DFT results

## monoclinic ScCu₂InO₄ (C2/m, no. 12)
DFT-PBEsol results
enthalpy of formation: -1.79 eV atom⁻¹

## Ca6Ag6As5P (P-6)
DFT-PBEsol results
enthalpy of formation: -0.81 eV atom⁻¹

## 3R-NbSe₂, 2D slab, 1 ML
DFT (LDA) results
enthalpy of formation: -0.83 eV atom⁻¹

## monoclinic YSc₂AlN₄ (P2/m, no. 10)
DFT-PBE results
enthalpy of formation: -1.51 eV atom⁻¹

## monoclinic Ta₂WPtGe₄ (Pm, no. 6)
PET-OMat-S (machine-learned potential) results
enthalpy of formation: 0.05 eV atom⁻¹

## monoclinic BiSbSe₂Te (C2/m, no. 12), 2D slab, 1 ML
SevenNet-0+D3(BJ) (machine-learned potential) results
enthalpy of formation: -0.20 eV atom⁻¹

## tetragonal Sr₂CaReS₆ (I4/m, no. 87)
PET-OMat-S (machine-learned potential) results
enthalpy of formation: -1.17 eV atom⁻¹

## monoclinic Ga₃AlN₄ (Cm, no. 8)
DFT (LDA) results
remark: doubtful: it includes the strain energy of another functional's geometry
enthalpy of formation: -1.05 eV atom⁻¹

## ZrTi2FeNi2 (P21/m)
MACE-MPA-0 (machine-learned potential) results
remark: doubtful
enthalpy of formation: -0.37 eV atom⁻¹

## trigonal Ti₃SnSe₈ (P3̄m1, no. 164), 2D slab, 1 ML
PET-OMat-S (machine-learned potential) results
remark: doubtful: it includes the strain energy of another functional's geometry
enthalpy of formation: -0.87 eV atom⁻¹

## theta-Al₂O₃ (C2/m, no. 12)
DFT-PBEsol results
remark: doubtful: it includes the strain energy of another functional's geometry
enthalpy of formation: -3.07 eV atom⁻¹
lab value: Al2O3 (rhombohedral, R-3c): formation enthalpy = -1675.7 kJ/mol (298 K)

## monoclinic Hg₅SeTe₄ (Cm, no. 8)
DFT-PBEsol results
enthalpy of formation: -0.13 eV atom⁻¹

## rhombohedral GeBiSbTe₄ (R3m, no. 160)
SevenNet-l3i5 (machine-learned potential) results
remark: doubtful: it includes the strain energy of another functional's geometry
enthalpy of formation: -0.15 eV atom⁻¹

## 3R-MoSe₂ (R3m, no. 160), 2D slab, 1 ML
rev-vdW-DF2 results
enthalpy of formation: -0.61 eV atom⁻¹

## rhombohedral Bi₅SbNi₆ (R32, no. 155)
DFT-PBE results
remark: doubtful: it includes the strain energy of another functional's geometry
enthalpy of formation: -0.05 eV atom⁻¹

## Hf₃ZrSe₈, 2D slab
DFT-PBEsol results
enthalpy of formation: -1.31 eV atom⁻¹

## monoclinic Al₄AsPSb₂ (Cm, no. 8)
revPBE+D3 results
enthalpy of formation: -0.35 eV atom⁻¹

## Mg2WMoO8 (C2)
DFT-PBE results
enthalpy of formation: -2.33 eV atom⁻¹

## schiavinatoite (BNbO₄)
DFT-PBEsol results
enthalpy of formation: -2.72 eV atom⁻¹

## tetragonal PbSn₄ (I4̄m2, no. 119)
DFT-PBEsol results
enthalpy of formation: 0.08 eV atom⁻¹

## wurtzite GaP (P63mc)
DFT-PBEsol results
enthalpy of formation: -0.40 eV atom⁻¹
lab value: GaP (sphalerite, F-43m): formation enthalpy = -24.8 kcal/mol, or -0.538 eV/atom (298 K, from cell with red phosphorus, emf)

## trigonal Pb₃SiC₂ (P3m1, no. 156), 2D slab, 1 ML
DFT (LDA) results
remark: doubtful: it includes the strain energy of another functional's geometry
enthalpy of formation: 0.85 eV atom⁻¹

## monoclinic InGa₅AsSb₅ (Cm, no. 8)
LAK results
remark: doubtful: it includes the strain energy of another functional's geometry
enthalpy of formation: -0.28 eV atom⁻¹

## monoclinic Mg₃SeTe₂ (C2/m, no. 12)
PET-OMat-S (machine-learned potential) results
enthalpy of formation: -0.93 eV atom⁻¹

## cubic CsKSe (F4̄3m, no. 216)
revTPSS results
remark: doubtful: it includes the strain energy of another functional's geometry
enthalpy of formation: -1.11 eV atom⁻¹

## Sn2SeS3 (P-3m1)
r²SCAN+D3(BJ) results
enthalpy of formation: -0.56 eV atom⁻¹

## trigonal Fe₂Mn (P3̄m1, no. 164)
MACE-MPA-0 (machine-learned potential) results
remark: not the ground state
enthalpy of formation: 0.07 eV atom⁻¹

## monoclinic TaMoS₄ (Cm, no. 8), 2D slab, 1 ML
PBE+D3(BJ) results
enthalpy of formation: -0.98 eV atom⁻¹

## tetragonal PbBi (P4/mmm, no. 123)
SevenNet-l3i5 (machine-learned potential) results
enthalpy of formation: 0.03 eV atom⁻¹

## orthorhombic SrHfTe₆ (Amm2, no. 38)
r²SCAN+D3(BJ)-ATM results
remark: doubtful: it includes the strain energy of another functional's geometry
enthalpy of formation: -0.72 eV atom⁻¹

## tetragonal Ba₅Si₃ (P4/ncc, no. 130)
vdW-DF-cx results
remark: doubtful: it includes the strain energy of another functional's geometry
enthalpy of formation: -0.51 eV atom⁻¹
lab value: formation enthalpy = -339 kJ/mol (give or take 0.054, by Knudsen effusion)

## monoclinic TaPtS₃Se (Pm, no. 6), 2D slab, 1 ML
DFT (LDA) results
enthalpy of formation: -0.71 eV atom⁻¹